Simulation summary

AuCa2Pd (space group Fm-3m, No. 225), -1% biaxial strain in the (110) plane
functional: GGA-PBEsol
lowest zone-centre optic mode frequency (negative when imaginary): 55.22 cm^-1

NbNi5 (space group Cmmm, No. 65)
functional: GGA-PBEsol
remark: doubtful: the average over energy may be far from the value at the Fermi level itself, and can even change the other way
DOS within ~0.2 eV of EF: 0.852 states/eV per atom

Sb2SeTe2 (space group Immm, No. 71)
functional: vdW-DF-cx
volume per atom: 31 A^3/atom
experimental value: Sb2SeTe2 (R-3m): volume 30.32 Å³/atom (302 K, diffraction)

Te (tellurium) (space group Pm-3m, No. 221)
functional: HSE
volume per atom: 32 A^3/atom
experimental value: Te (P3221): volume 33.77 Å³/atom (diffraction)